First-principles data

crystal & symmetry & case & functional & remark & result & lab value \\
\hline
rhombohedral IrCo$_{3}$GeSi$_{3}$ & R3 & at 1.5 GPa & SevenNet-l3i5 (machine-learned potential) & - & volume 11.9 Å³ per atom & - \\
orthorhombic silica & C222$_{1}$ & - & DFT-PBE & - & volume 15.7 Å³ per atom & volume 15.08 Å³/atom (diffraction) \\
willemite-II silicon nitride & I$\bar{4}$3d & (111) in-plane biaxial strain of +0.5% & HSE06@PBE & - & calculated smallest direct gap 5.684 eV & unstrained Si3N4 (c (cubic), Fd-3m): band gap 4.8 eV \\
trigonal CrCuSeTe & P3m1 & - & DFT (LDA) & - & density of states within about 0.2 eV of the Fermi level 0.254 states/eV per atom; mean Fermi velocity 3.398 10⁵ m/s; spin polarisation near the Fermi level 66.19 %; largest spin moment on one atom 3.010 μB & - \\
rhombohedral Cs$_{4}$HgCdTe$_{2}$ & R$\bar{3}$m & (0001) in-plane biaxial strain of +1% & DFT-PBE & - & calculated smallest direct gap 1.786 eV & - \\
monoclinic Mg$_{18}$FeCo$_{4}$Ni$_{3}$ & Cm & - & DFT-PBE & - & lattice constant a 15.10 Å; lattice constant b 4.352 Å; lattice constant c 14.10 Å; β of the conventional cell 95.00 ° & - \\
Hf3TiN2 & Amm2 & -1.2% uniaxial strain along [001] & DFT-PBE & - & volume 14.6 Å³ per atom & - \\
Ce3ZrO8 & C2/c & +1.2% biaxial strain in the (010) plane & DFT-PBEsol & - & lattice constant a 10.76 Å; lattice constant b 10.64 Å; lattice constant c 5.408 Å; density 6.861 g/cm³; mean distance to the nearest neighbour 2.194 Å; shortest distance from O to its first shell of neighbours 2.082 Å & - \\
orthorhombic GaAl$_{4}$P$_{3}$As$_{2}$ & Imm2 & (001) in-plane biaxial strain of +2% & CHGNet 0.3.0 (machine-learned potential) & - & volume 22.0 Å³ per atom & - \\
tetragonal CrMoO$_{6}$ & P4/mmm & at 7.5 GPa & DFT-PBEsol & doubtful & volume 12.2 Å³ per atom & - \\
tetragonal NaLiCu$_{2}$Se$_{2}$ & P4mm & uniaxial strain ε = +3% along [001] & PW91 & - & volume 18.6 Å³ per atom & - \\
HfZr3Se8 & I-42m & - & DFT-PBEsol & - & hole mass (harmonic mean over directions) 0.303 m_e & - \\
trigonal Mo$_{2}$STe$_{3}$ & P$\bar{3}$m1 & - & PET-OMAD-S (machine-learned potential) & doubtful: it includes the strain energy of another functional's geometry & energy of formation -0.39 eV per atom & - \\
trigonal Ge$_{3}$C & P3m1 & - & DFT-PBEsol & - & transverse speed of sound in a polycrystal 2.935 km/s; elastic Debye temperature 378.9 K & - \\
4H-zinc sulphide & P6$_{3}$mc & (0001) in-plane biaxial strain of +0.75% & PBEsol+U & - & mean electron mass 0.17 electron masses & unstrained ZnS (phase not stated): electron mass 0.28 m_e (300 K) \\
tetragonal CuIn$_{2}$Te$_{4}$ & I$\bar{4}$ & - & MACE-MPA-0 (machine-learned potential) & - & elastic constant C44 12.66 GPa; Poisson's ratio (Hill average) 0.306; longitudinal speed of sound in a polycrystal 2.487 km/s; transverse speed of sound in a polycrystal 1.315 km/s; elastic Debye temperature 135.3 K & - \\